Simulation summary

crystal; space group; case; functional; calculated band gap [eV]; experiment
rocksalt CaS; Fm-3m; uniaxially strained by +1.2% along [001]; DFT-PBEsol; 2.17; unstrained CaS (Fm-3m): band gap 4.41 eV
Sc3AlC; Pm-3m; on the lattice of Ti3AlC; LAK; 0.00; -
wurtzite CGe; P63mc; -; GW (G0W0@PBEsol); 3.12; -
rocksalt ClLi; Fm-3m; -; PBE+SOC; 6.41; band gap 9.4 eV (NaCl structure)
c-BN; -; -; GW (G0W0@PBE); 6.08; band gap 6.0 eV (cubic (zincblende), indirect)
zinc-blende GaAs; F-43m; +2.4% uniaxial strain along [110], other dimensions held; GW (G0W0@PBE); 1.02; unstrained GaAs (zincblende, F-43m): band gap 1.43 eV
Br2Ti; Fm-3m; -; DFT-PBEsol; 0.74; -
delafossite AgInO2; R-3m; +4.5% biaxial strain in the (0001) plane; HSE06@PBE; 1.46; AgInO2 (R-3m): optical gap 2.1 eV (from a Tauc plot, at an unstated temperature, by diffuse reflectance, on a powder)
cristobalite-type AsBO4; -; under biaxial strain of +1.5% in the (001) plane; PBE+D3(BJ); 4.33; -
Nb2VN3; P-6m2; -; DFT-r2SCAN; 0.00; -
As2BaCa2; P-3m1; -; HSE06@PBE; 2.04; -
H-phase CSTi2; -; external pressure of 10 GPa; DFT-r2SCAN; 0.00; CSTi2 (MAX phase, P63/mmc) at ambient pressure: band gap 0 eV (a metal, no gap)
orthorhombic S2Si; -; uniaxially strained by +1.2% along [100]; DFT (LDA); 2.35; -
OSZr; P213; -; DFT-HSE06; 3.55; -
antiperovskite AlCTi3; -; -; LAK; 0.00; -
VMoC; I-4m2; -; DFT-PBEsol; 0.00; VMoC (hexagonal): band gap 0 eV (a metal, no gap)